Formula, Space group, Theory, Lattice constant a [Å], Lattice constant c [Å], Density [g/cm³], Mean distance to the nearest neighbour [Å], Shortest distance between two atoms other than H [Å], experiment
4H-Ge, P63/mmc, DFT (PBEsol), 4.016, 13.16, 5.248, 2.457, 2.454, "a = 3.99, c = 13.107 Å (4-layer polytype, powder X-ray diffraction refinement); Ge (α, Fd-3m): density = 5.32 g/cm³"